First-principles data

PBEsol gives TaNb3As2P2 (Cm) (-1% biaxial strain in the (001) plane) an energy relative to the unstrained cell of 3.183 meV/atom and a mean in-plane stress, positive in tension of -3.083 GPa. PBE predicts that Ba2HfTiO6 (Pmm2) (at 3 GPa) has a volume of 13.8 Å³ per atom. PBE gives LiBi2NbO6 (Pm) (+3% biaxial strain in the (010) plane) (remark: doubtful) a mean electron mass of 1.02 electron masses. optB88-vdW gives Ti3ReS5Se3 (P3m1) a volume of 20.2 Å³ per atom. PBEsol gives EuYbMg4Bi4 (C2/m) (remark: 4f moments left out) a spin polarisation near the Fermi level of 90.15 % and a largest spin moment on one atom of 6.632 μB. PBEsol gives AuSi$_{4}$ (Ccce, no. 68) (at 10 GPa) a longest distance from Si to its first shell of neighbours of 2.550 Å and a change in volume of -7.096 %. PET-OMat-S (machine-learned potential) predicts that Ge$_{7}$KNa (P3m1, no. 156) has a shear modulus (Hill average) of 12.26 GPa, a Young's modulus (Hill average) of 33.20 GPa, an elastic constant C11 of 54.60 GPa, an elastic constant C12 of 30.82 GPa, an elastic constant C13 of 29.83 GPa and an elastic constant C33 of 51.40 GPa. PBEsol predicts that ordered Sn$_{0.5}$Ge$_{0.5}$Se$_{0.5}$Te$_{0.5}$ (Amm2, no. 38) (-0.75% biaxial strain in the (001) plane) has a longest distance from Se to its first shell of neighbours of 3.153 Å and a strain normal to the (001) plane of 0.025 %. MACE-MPA-0 (machine-learned potential) predicts that Re$_{2}$ScTaV$_{2}$ (Imm2, no. 44) (remark: without LO-TO splitting) has a top optical phonon of 265 cm⁻¹. PET-OMat-S (machine-learned potential) predicts that Mo$_{2}$S$_{8}$SnTi (C2/m, no. 12) has an energy of formation of -0.66 eV per atom. MACE-MPA-0 (machine-learned potential) predicts that Au4In2Pd3Sb3 (P3m1) has a volume of 23.7 Å³ per atom. optB88-vdW predicts that ordered Cd$_{0.5}$Hg$_{0.5}$S$_{0.5}$Se$_{0.5}$ (P3m1, no. 156) (-2% biaxial strain in the (0001) plane) (remark: without LO-TO splitting) has a top optical phonon of 247 cm⁻¹. PBE predicts that PbSnO3 (Amm2) has a volume of 14.4 Å³ per atom. Experimentally, PbSnO3 (Fd-3m) has a volume of 15.39 Å³/atom (diffraction). PW91+SOC predicts that a 2D sheet of germanium monosulfide has an electron affinity of 3.42 eV. PBE+D3 gives ordered Sn$_{0.5}$Si$_{0.5}$O$_{2}$ (F$\bar{4}$3m, no. 216) a volume of 22.7 Å³ per atom. PBE+D3(BJ) gives ordered Zr$_{0.5}$Ti$_{0.5}$NBr (Pmm2, no. 25) an energy of formation of -1.62 eV per atom. PBEsol gives AgCu3O2 (R-3m) a volume of 13.8 Å³ per atom. PBE+D3 gives ordered Mg$_{0.5}$Cd$_{0.25}$Zn$_{0.25}$O (Cm, no. 8) (remark: doubtful: it includes the strain energy of another functional's geometry) an energy of formation of -1.90 eV per atom. PET-OMat-S (machine-learned potential) gives Ge$_{6}$Pd$_{7}$Ti$_{4}$ (Im$\bar{3}$m, no. 229) a bulk modulus of 140 GPa. HSE03 gives a sheet of MoO3 (+1% uniaxial strain in its plane, at right angles to a shortest lattice vector) an electron affinity of 6.42 eV. LDA gives Mn$_{2}$O$_{5}$Sr$_{2}$ (P4/mmm, no. 123) (started as Cmmm) (remark: not the ground state) a net moment of 0.77 μB per atom. PBE+D4 gives AlB3P4 (Imm2) a calculated smallest direct gap of 0.904 eV. PBEsol gives ClCo$_{2}$N (P3m1, no. 156) (remark: doubtful) a lattice constant c of 5.853 Å. PET-MAD-S 1.6 (machine-learned potential) predicts that In3ScO6 (R3) (-3% biaxial strain in the (0001) plane) has a volume of 12.1 Å³ per atom. PBE gives GeHfO$_{8}$Si$_{2}$ (I$\bar{4}$m2, no. 119) (on the lattice of HfSnSi2O8) a calculated smallest direct gap of 0.904 eV. GW (G₀W₀@PBE) predicts that Ba$_{2}$LaO$_{6}$Ta (R$\bar{3}$, no. 148) has a calculated smallest direct gap of 5.233 eV. PBEsol predicts that CoCu2Al3 (P4/mmm) has a volume of 12.3 Å³ per atom. r²SCAN predicts that BiO$_{3}$Sc (R32, no. 155) has an energy of formation of -2.45 eV per atom. PBE gives Cd2SSe (P3m1) (-1.5% biaxial strain in the (11-20) plane) a lowest optical phonon at the zone centre (negative if imaginary) of 33.80 cm⁻¹. PBEsol predicts that C$_{3}$Mo$_{2}$Ti$_{2}$ (R3m, no. 160) has an energy of formation of -0.40 eV per atom. PET-OMat-S (machine-learned potential) gives K3Au3Sb2 (R-3m) (remark: without LO-TO splitting) a top optical phonon of 181 cm⁻¹. r2SCAN+D4 predicts that tellurium (Pm$\bar{3}$m, no. 221) (started as R-3m) has a density of states within about 0.2 eV of the Fermi level of 0.530 states/eV per atom, a mean Fermi velocity of 16.51 10⁵ m/s and an energy relative to the C2/m structure of 0.00 meV/atom.